compound  space group  theory  result  experiment
YPdSb  P63mc, hexagonal  DFT-r2SCAN  theoretical energy band gap 0.0 eV  -
rocksalt CsH  Fm-3m, cubic  the RPA on formation and cohesion (on PBEsol's orbitals)  RPA energy of formation ΔEf -0.26 eV per atom; RPA atomization energy per atom 1.77 eV per atom  formation enthalpy = -11.92 kcal/mol (NaCl type), cohesive energy = 82.7 kcal/mol (298 K)
NbVO4  I41md, tetragonal  r2SCAN+rVV10  volume per atom 11 Å3/atom  -
Dy2O2S  P-3m1  r2SCAN+rVV10  enthalpy of formation -3.6 eV per atom  formation enthalpy = -1762 kJ/mol (powder, average of compiled experimental values)
TiPtGa  P63/mmc  DFT-PBE  net spin moment 0.0 Bohr magnetons per atom  -
Na3InThO5  Cm, monoclinic  DFT-r2SCAN  volume per atom 14 Å3/atom  -
Ni3Pt2O8  C2/m  r2SCAN+U  maximum local moment m_max 1.69 μB; magnetisation μ0M 0.00 T; min(E_non-FM) − EFM -77 meV per magnetic atom  -
Tl2Lu3AsSe4  R-3m  r2SCAN+rVV10  enthalpy of formation -1.6 eV per atom  -
half-Heusler HfIrSb  -  rev-vdW-DF2  net spin moment 0.0 Bohr magnetons per atom  -
Cs5Pt4Tl  I4mm, tetragonal  DFT-r2SCAN  enthalpy of formation 0.1 eV per atom  -
LuAgSn  F-43m, cubic  DFT-r2SCAN  theoretical density 9.21 g cm⁻³; cohesive energy 4.00 eV per atom; Fermi-level density of states 0.125 per eV per atom  -
D022 TiAl3  I4/mmm  DFT-r2SCAN  net spin moment 0.0 Bohr magnetons per atom  -